DFT (PBEsol) run on Ni8GeSi7 (Pm), biaxial ε∥ = -3%, (100) plane finished: mean atomic volume = 11.6 Å³ per atom
PET-OMat-S (machine-learned potential) run on Co2NiAgAl4 (Pmmm), uniaxial [100] strain of -1.5% finished: mean atomic volume = 12.9 Å³ per atom
DFT (PBE) run on LuPtSn (P-62m), biaxial ε∥ = +1%, (0001) plane finished: mean atomic volume = 21.4 Å³ per atom
r2SCAN meta-GGA run on B2 TiRu, biaxial ε∥ = -1.6%, (110) plane finished: mean atomic volume = 14.1 Å³ per atom [experiment: unstrained TiRu (Pm-3m): volume = 14.47 Å³/atom (diffraction)]
PET-MAD-S 1.6 (machine-learned potential) run on HfTi3Si4 (Pmmm), biaxial ε∥ = -0.5%, (010) plane finished: mean atomic volume = 15.2 Å³ per atom
DFT-LDA run on PbSi7C8 (P3m1), pressure: 8 GPa finished: mean atomic volume = 10.7 Å³ per atom
r2SCAN meta-GGA run on cobalt monotelluride (P63/mmc) finished: mean atomic volume = 17.2 Å³ per atom
PET-OMAD-S (machine-learned potential) run on NbWSi4 (Amm2) finished: mean atomic volume = 14.0 Å³ per atom
r2SCAN meta-GGA run on cubic rubidium silicofluoride finished: mean atomic volume = 16.5 Å³ per atom
DFT (PBEsol) run on Fe3Co5 (Amm2) finished: mean atomic volume = 10.7 Å³ per atom
DFT (PBE) run on CaPbTi2O6 (Amm2) finished: mean atomic volume = 13.3 Å³ per atom
PET-MAD-S 1.6 (machine-learned potential) run on MgZnO2 (R3m), -1% biaxial strain in the (10-10) plane finished: mean atomic volume = 11.7 Å³ per atom
DFT-LDA run on Ni3Ag2CuSn2 (Pmm2) finished: mean atomic volume = 14.2 Å³ per atom
PET-OMat-S (machine-learned potential) run on LaRhGe3 (I4mm) finished: mean atomic volume = 20.3 Å³ per atom
PET-OMat-S (machine-learned potential) run on SnGeO4 (Pmn21), biaxial ε∥ = +1%, (010) plane finished: mean atomic volume = 11.3 Å³ per atom
PBE+D4 run on rhombohedral sodium hexafluoroarsenate(V) (R-3) finished: mean atomic volume = 12.8 Å³ per atom
PBE+D3(BJ) run on W4SSe7 (Pm), +1% biaxial strain in the (001) plane finished: mean atomic volume = 19.9 Å³ per atom
DFT (PBEsol) run on Co8SiGe3 (P-6m2), at 5 GPa finished: mean atomic volume = 10.7 Å³ per atom
MACE-MPA-0 (machine-learned potential) run on AgIn (Pm-3m) finished: mean atomic volume = 21.3 Å³ per atom
DFT (PBEsol) run on MnCuB8 (C2/m), pressure: 3 GPa finished: mean atomic volume = 7.6 Å³ per atom
PET-MAD-S 1.6 (machine-learned potential) run on double perovskite Cs2AgInBr6 (Fm-3m), at 3 GPa finished: mean atomic volume = 30.8 Å³ per atom
DFT (PBEsol) run on tetragonal PbTiO3 (P4mm), +1.2% biaxial strain in the (100) plane finished: mean atomic volume = 12.8 Å³ per atom [experiment: unstrained PbTiO3 (P4mm): volume = 12.62 Å³/atom (298 K, diffraction)]
DFT-LDA run on InGaS2 (R3m), biaxial ε∥ = -2%, (0001) plane finished: mean atomic volume = 22.1 Å³ per atom
PW91 run on NbBi (I41md) finished: mean atomic volume = 23.2 Å³ per atom